First-principles data

[PET-MAD-S 1.6 (machine-learned potential)] yttrium orthoaluminate (R-3c), +1% biaxial strain in the (0001) plane: volume = 10.3 Å³ per atom [observed: unstrained YAlO3 (P63/mmc): volume = 12.34 Å³/atom (diffraction)]
[DFT-LDA] Mg4O8SiSn (P3m1), +1.5% uniaxial strain along [0001], other dimensions held: mean electron mass = 0.41 electron masses
[DFT (PBEsol)] Bi2O6Sr (P-31m), +3% uniaxial strain along [0001], other dimensions held: theoretical smallest direct gap = 1.538 eV
[DFT (PBE)] GaIn3N6Sc2 (P4mm): lattice constant a = 3.249 Å, lattice constant c = 13.76 Å, density = 6.724 g/cm³, mean distance to the nearest neighbour = 2.214 Å
[DFT (PBEsol)] chalcopyrite ZnSiP2 (I-42d), on the lattice of ZnGeP2 (remark: without LO-TO splitting): top optical phonon = 452 cm⁻¹ [observed: unstrained ZnSiP2 (I-42d): highest zone-centre phonon = 494 cm⁻¹ (optical phonon spectroscopy)]
[HSE06@PBE] alpha-tin(II) pyrophosphate (P2_1/c), -1.5% biaxial strain in the (001) plane: theoretical band gap = 4.13 eV
[RPBE] CuInNi (P3m1): energy of formation = 0.10 eV per atom
[DFT (PBE)] Ba2ZrRuO6 (Cmmm), on the lattice of Ba2TiRuO6: density of states within about 0.2 eV of the Fermi level = 0.371 states/eV per atom, spin polarisation near the Fermi level = 12.71 %
[DFT-LDA] Na3As-type sodium antimonide: elastic constant C33 = 54.19 GPa, elastic constant C44 = 9.58 GPa, Poisson's ratio (Hill average) = 0.241, longitudinal speed of sound in a polycrystal = 3.831 km/s, transverse speed of sound in a polycrystal = 2.239 km/s, elastic Debye temperature = 245.2 K
[DFT (PBEsol)] PbCl2, sheet, +1% uniaxial strain along a shortest lattice vector: energy relative to the unstrained cell = 0.144 meV/atom, uniaxial stress, positive in tension = 0.093 N/m
[WC] BCr6SiSn (P-6): theoretical band gap = 0.00 eV
[DFT (PBE)] FeNiPdPt (Pmmm): energy of formation = -0.14 eV per atom
[DFT-LDA] MoSZn (Pnma), on the lattice of ZnBiS: density of states within about 0.4 eV of the Fermi level = 0.500 states/eV per atom
[DFT (PBE)] Cl2N2Pb2Si (C2/m): mean distance from the Pb site to its 3 nearest neighbours = 2.452 Å
[DFT (PBEsol)] ScZrVMn (Pmmm), +2.25% shear strain between [100] and [010] (remark: not the ground state): mean distance to the nearest neighbour = 2.742 Å, shortest distance from Mn to its first shell of neighbours = 2.742 Å, longest distance from Mn to its first shell of neighbours = 2.829 Å
[HSE06 hybrid DFT] rock-salt lead selenide (Fm-3m), +1.6% biaxial strain in the (001) plane, other dimensions held: theoretical smallest direct gap = 0.980 eV [observed: unstrained PbSe (rocksalt, Fm-3m): smallest direct gap = 0.29 eV (300 K)]